Simulation summary

GGA-PBEsol run on Ti2TaNbRu4 intermetallic in P4/mmm, #123 finished: shear modulus (Hill average) = 76.11 GPa, Young's modulus (Hill average) = 207.3 GPa, elastic constant C11 = 360.6 GPa, elastic constant C12 = 177.4 GPa, elastic constant C13 = 211.0 GPa, elastic constant C33 = 325.9 GPa
GGA-PBE run on wurtzite CdTe, Cmc2₁ starting structure finished: shear modulus (Hill average) = 12.99 GPa, Young's modulus (Hill average) = 34.68 GPa, elastic constant C11 = 53.37 GPa, elastic constant C12 = 28.33 GPa, elastic constant C13 = 22.38 GPa; vs experiment: CdTe (F-43m): shear modulus 14.2 GPa; CdTe (zincblende, F-43m): Young's modulus 37 GPa
SevenNet-l3i5 (machine-learned potential) run on Eu3In2O5F2 in I4/mmm finished: shear modulus (Hill average) = 33.71 GPa, Young's modulus (Hill average) = 91.47 GPa, elastic constant C11 = 151.7 GPa, elastic constant C12 = 99.99 GPa, elastic constant C13 = 75.89 GPa, elastic constant C33 = 152.3 GPa
PET-OMat-S (machine-learned potential) run on Sn3C2Ge in Cm finished: shear modulus (Hill average) = 47.05 GPa, Young's modulus (Hill average) = 117.7 GPa, Poisson's ratio (Hill average) = 0.251, Vickers hardness (empirical estimate) = 7.105 GPa, longitudinal speed of sound in a polycrystal = 4.769 km/s, transverse speed of sound in a polycrystal = 2.751 km/s
PET-OMAD-S (machine-learned potential) run on CaMgSi (calcium magnesium silicide) in P4/nmm, #129 finished: shear modulus (Hill average) = 37.75 GPa, Young's modulus (Hill average) = 89.97 GPa, elastic constant C11 = 106.3 GPa, elastic constant C12 = 9.70 GPa, elastic constant C13 = 28.45 GPa, elastic constant C33 = 91.95 GPa
GFN1-xTB (tight binding) run on 4H-SiC in P6_3mc, #186, input structure in space group P63mc finished: shear modulus (Hill average) = 135.0 GPa, Young's modulus (Hill average) = 331.7 GPa, elastic constant C11 = 398.6 GPa, elastic constant C12 = 124.5 GPa, elastic constant C13 = 83.33 GPa; vs experiment: Young's modulus 440 GPa (mixed 4H and 6H, ceramic, 1 wt% C added, 0.22 wt% O in powder, mainly 6H), C11 502 GPa (hexagonal (4H, 6H), single crystal, one value given for both 4H and 6H), C12 95 GPa (hexagonal (4H, 6H), single crystal, one value given for both 4H and 6H), C13 56 GPa (hexagonal (4H, 6H), single crystal, one value given for both 4H and 6H); SiC (phase not stated): shear modulus 190 GPa (ceramic)
GGA-PBEsol run on Cd4S3Se in P3m1, #156 finished: shear modulus (Hill average) = 16.62 GPa, Young's modulus (Hill average) = 45.56 GPa, elastic constant C11 = 82.05 GPa, elastic constant C12 = 49.81 GPa, elastic constant C13 = 42.90 GPa
r²SCAN run on InSb (indium antimonide) finished: shear modulus (Hill average) = 22.23 GPa, Young's modulus (Hill average) = 56.85 GPa, elastic constant C11 = 62.75 GPa, elastic constant C12 = 32.82 GPa, elastic constant C44 = 28.99 GPa, Poisson's ratio (Hill average) = 0.279; vs experiment: shear modulus 23 GPa (isotropic average), Young's modulus 61.9 GPa (zincblende, isotropic polycrystal average), C11 67.2 GPa (single crystal, 298 K, adiabatic), C12 36.5 GPa (single crystal, 298 K, adiabatic), C44 31.32 GPa (zincblende, extrapolated to 0 K from 4.2 K, at 10 MHz, ultrasound), Poisson's ratio 0.298 (isotropic average of measured elastic constants)
GGA-PBEsol run on InAl2Sb3 (indium aluminum antimonide) in I-4m2, #119 finished: shear modulus (Hill average) = 25.83 GPa, Young's modulus (Hill average) = 66.12 GPa, elastic constant C11 = 89.77 GPa, elastic constant C12 = 22.71 GPa, elastic constant C13 = 38.18 GPa
PET-OMat-S (machine-learned potential) run on fcc La finished: shear modulus (Hill average) = 11.11 GPa, Young's modulus (Hill average) = 28.40 GPa, elastic constant C11 = 30.52 GPa, elastic constant C12 = 16.71 GPa, elastic constant C44 = 15.29 GPa; vs experiment: C11 34.5 GPa (fcc, single crystal, 298 K, metastable fcc phase), C12 20.4 GPa (fcc, single crystal, 298 K, metastable fcc phase), C44 18 GPa (fcc, single crystal, 298 K, metastable fcc phase); La (A3 (hexagonal), P63/mmc): shear modulus 14.91 GPa; La (P63/mmc): Young's modulus 36.6 GPa (298 K)
PET-MAD-S 1.6+D3(BJ) (machine-learned potential) run on In4SeS3 in P3m1 finished: shear modulus (Hill average) = 16.45 GPa, Young's modulus (Hill average) = 42.14 GPa, elastic constant C11 = 76.80 GPa, elastic constant C12 = 29.21 GPa, elastic constant C13 = 13.84 GPa, elastic constant C33 = 41.02 GPa
LDA run on Ga3PSb2 in Imm2, #44 finished: shear modulus (Hill average) = 40.04 GPa, Young's modulus (Hill average) = 99.58 GPa, Poisson's ratio (Hill average) = 0.244, Vickers hardness (empirical estimate) = 6.046 GPa, longitudinal speed of sound in a polycrystal = 4.679 km/s